Calculated properties

BiTeI (P3m1) / vdW-DF2 / unit-cell parameter a 4.575 Å / c lattice constant 7.212 Å; vs observed: a = 4.31, c = 6.83 Å (CdI2 type (C6))
tetragonal LaCuOTe (P4/nmm, no. 129) / revPBE+D3 / unit-cell parameter a 4.135 Å / c lattice constant 9.095 Å; vs observed: a = 4.181, c = 9.344 Å
half-Heusler TiNiSb / vdW-DF2 / unit-cell parameter a 6.110 Å; vs observed: a = 5.872 Å (diffraction)
thorianite (ThO2) / r²SCAN+D4 / unit-cell parameter a 5.591 Å; vs observed: a = 5.57 Å (fluorite type)